{"formula": "PN2H", "sg": "P2_12_12_1, No. 19", "xc": "HSE06", "calculated bandgap [eV]": 6.39}
{"formula": "γ-MgAgSb", "xc": "r2SCAN, from the Fermi surface", "mean plasma frequency [eV]": 2.51}
{"formula": "chalcopyrite AgGaS2", "sg": "I-42d, No. 122", "xc": "r2SCAN", "lattice thermal conductivity along the a axis at 300 K from the Boltzmann transport equation with r2SCAN [W m-1 K-1]": 1.10, "component of the lattice thermal conductivity tensor along b at 300 K (DFT-r2SCAN, BTE) [W m-1 K-1]": 1.10, "c-axis κ_lat at 300 K from first-principles Boltzmann transport (r²SCAN) [W m-1 K-1]": 0.92, "Λ_50 at 300 K (phonon BTE, r2SCAN) [nm]": 12.6, "average lattice thermal conductivity κ_L at 300 K without isotope scattering (Boltzmann transport equation, r2SCAN) [W m-1 K-1]": 1.04, "four-phonon scattering rate of heat-carrying phonons normalized to their total rate at 300 K (Boltzmann equation, r2SCAN functional) [%]": 31.9, "measured": "thermal conductivity = 1.5 W/(m K) (in the basal plane, 300 K), thermal conductivity = 1.4 W/(m K) (along c, 293 K)"}
{"formula": "BaSrLaBiO6", "sg": "P-1, No. 2", "xc": "r2SCAN+rVV10", "lattice thermal conductivity along the most conductive direction at 300 K (BTE, r2SCAN) [W m-1 K-1]": 1.69}
{"formula": "Ag2CdGeTe3Se", "sg": "Cm, No. 8", "case": "(010) surface", "xc": "r2SCAN+rVV10", "remark": "perhaps lowered by a distortion", "specific surface energy [J m-2]": 0.49}
{"formula": "Mg2GaSbO6", "sg": "R3, No. 146", "case": "temperature: 300", "xc": "HSE06", "HSE06 κ_ph(300 K) along the crystallographic c axis from the Peierls–Boltzmann equation [W m-1 K-1]": 12.77}
{"formula": "Ni4Si", "sg": "Cmmm", "xc": "r2SCAN", "G [GPa]": 99, "E [GPa]": 260}
{"formula": "Ca2MoO4", "sg": "Pbca, No. 61", "xc": "HSE06", "E_form [eV/atom]": -2.57}
{"formula": "ZnAlAsSe", "sg": "R3m, No. 160", "xc": "HSE06", "calculated bandgap [eV]": 2.43}
{"formula": "alpha-Cu3(AsO4)2", "sg": "P2_1/c, No. 14", "xc": "r2SCAN+U", "net magnetization [μB per atom]": 0.00}
{"formula": "TmRhO3", "sg": "Pnma", "xc": "r2SCAN+rVV10", "compression modulus [GPa]": 219}
{"formula": "SbCl5", "sg": "P63/mmc", "xc": "HSE06", "calculated minimum direct band gap [eV]": 2.64}
{"formula": "Li2Au6Ga", "sg": "P42/mnm", "xc": "r2SCAN", "net magnetization [μB per atom]": 0.00}
{"formula": "LaBi2O4I", "sg": "P4/mmm, No. 123", "xc": "r2SCAN+rVV10", "E_form [eV/atom]": -2.11}
{"formula": "BaMg2Sb2", "sg": "P-3m1, No. 164", "xc": "r2SCAN+rVV10", "calculated Kane energy parameter of the lowest vertical band-to-band transition [eV]": 1.31}
{"formula": "La2GeCl2", "sg": "P-3m1", "xc": "r2SCAN+rVV10", "E_form [eV/atom]": -2.02}
{"formula": "MgCr2Se4", "sg": "C2/m", "case": "temperature: 300", "xc": "Boltzmann equation in r2SCAN", "mean relative phonon linewidth at 300 K (BTE, r2SCAN) [%]": 1.24, "coherence fraction κ_C/(κ_P + κ_C) at 300 K from r2SCAN BTE calculations [%]": 2.08}
{"formula": "ordered Mg0.5Zn0.5Te", "sg": "P-4m2, No. 115", "xc": "HSEsol", "calculated minimum direct band gap [eV]": 2.47, "calculated band-gap energy (incl. SOC) [eV]": 2.17, "mass per unit volume [g/cm^3]": 4.70, "formation energy ΔE_cp relative to the most competing phases [meV atom⁻¹]": 18}
{"formula": "Mo5SiB2", "sg": "I4/mcm, No. 140", "case": "(001) surface", "xc": "r2SCAN", "work function [eV]": 4.49}
{"formula": "LiAuBi", "sg": "F-43m", "xc": "r2SCAN", "mass per unit volume [g/cm^3]": 9.84, "formation energy ΔE_cp relative to the most competing phases [meV atom⁻¹]": -29, "atomization energy per atom [eV/atom]": 2.81, "N(E_F) [per eV per atom]": 0.37}
{"formula": "Cd2OTe", "sg": "I-42d, No. 122", "xc": "HSE06", "calculated bandgap [eV]": 0.45}
{"formula": "ordered Hg0.25Cd0.75S", "sg": "P-43m, No. 215", "case": "temperature: 300, mass of: Hg, mass: 112.4", "xc": "Boltzmann equation in r2SCAN+rVV10, with Hg's mass set to 112.4", "average lattice thermal conductivity at 300 K (BTE, r2SCAN) with the atomic mass of one element changed [W m-1 K-1]": 2.59, "largest eigenvalue of κ_lat (r2SCAN, phonon BTE, T = 300 K, one element's mass altered) [W m-1 K-1]": 2.59, "smallest principal component of the lattice thermal conductivity tensor at 300 K from the Boltzmann transport equation with r²SCAN and a modified mass for one element [W m-1 K-1]": 2.59, "r2SCAN-BTE phonon thermal conductivity anisotropy factor (highest/lowest direction) at 300 K after changing the atomic mass of one element": 1.00, "orientationally averaged lattice thermal conductivity κ_l at 300 K with monoisotopic elements and mass substitution on one species (Peierls–Boltzmann equation, r2SCAN) [W m-1 K-1]": 2.62, "mean phonon Γ/ω at 300 K (r2SCAN BTE, atomic mass of one species altered) [%]": 2.24}
{"formula": "ZrFeCo", "sg": "Imma, No. 74", "case": "(011) surface", "xc": "r2SCAN", "specific surface energy [J m-2]": 2.42}
{"formula": "InSb3Se6", "sg": "P21/m", "xc": "r2SCAN+rVV10", "mass per unit volume [g/cm^3]": 5.67, "formation energy ΔE_cp relative to the most competing phases [meV atom⁻¹]": 32, "atomization energy per atom [eV/atom]": 3.08}
{"formula": "CuMg2InS4", "sg": "I-42m, No. 121", "xc": "AMSET without the carriers' screening of phonons (r2SCAN's bands fitted to HSE06's, with spin-orbit coupling)", "AMSET-calculated hole mobility μ_h at 600 K [cm² V⁻¹ s⁻¹]": 3, "maximum p-type power factor at 600 K from AMSET [μW/(cm K²)]": 8.9, "Seebeck coefficient calculated with AMSET at 600 K and a hole concentration of 10¹⁹ cm⁻³ [μV/K]": 553, "dimensionless figure of merit at 600 K, optimized over hole concentration, for an assumed phonon thermal conductivity": 0.44, "hole mobility μ_h at 600 K along the second-highest-mobility axis (AMSET) [cm² V⁻¹ s⁻¹]": 4, "hole POP scattering rate at 600 K (undoped crystal) [per ps]": 248.6}
{"formula": "V8O15", "sg": "P-1, No. 2", "xc": "r2SCAN", "G [GPa]": 96, "E [GPa]": 249}
{"formula": "Sr2GeO4", "sg": "I4/mmm", "xc": "HSE06, of the electrons alone, at long wavelengths", "linear birefringence": 0.005, "refractive index": 1.894}
{"formula": "ZnAl2GeN4", "sg": "I-42m, No. 121", "xc": "DD-r2SCANH with spin-orbit coupling", "calculated bandgap [eV]": 4.93}
{"formula": "ZrB", "sg": "R-3m", "xc": "r2SCAN+D4", "E_form [eV/atom]": -0.77}
{"formula": "Zn3In2Te6", "sg": "R3, No. 146", "xc": "AMSET without the carriers' screening of phonons (r2SCAN's bands fitted to HSE06's, with spin-orbit coupling)", "fraction of electron scattering due to polar phonons in the pure crystal at 900 K [%]": 94, "thermoelectric power factor (PF) anisotropy ratio, best/worst axis, with electron doping optimised for the best axis (AMSET, T = 900 K)": 7.0, "(S²σ)_max along the best-performing axis (n-type, T = 900 K, AMSET) [μW/(cm K²)]": 18.9, "AMSET n-type conductivity at 900 K for n = 10¹⁹ cm⁻³ [S/cm]": 76, "electron drift mobility μ computed using AMSET at a carrier density of 10¹⁹ cm⁻³ and 900 K [cm² V⁻¹ s⁻¹]": 47}
{"formula": "pyrochlore Y2Hf2O7", "sg": "Fd-3m, No. 227", "xc": "HSE06", "calculated bandgap [eV]": 4.80}
{"formula": "SnB2O3F2", "sg": "P31m, No. 157", "xc": "rev-vdW-DF2", "mass per unit volume [g/cm^3]": 4.47, "formation energy ΔE_cp relative to the most competing phases [meV atom⁻¹]": -22}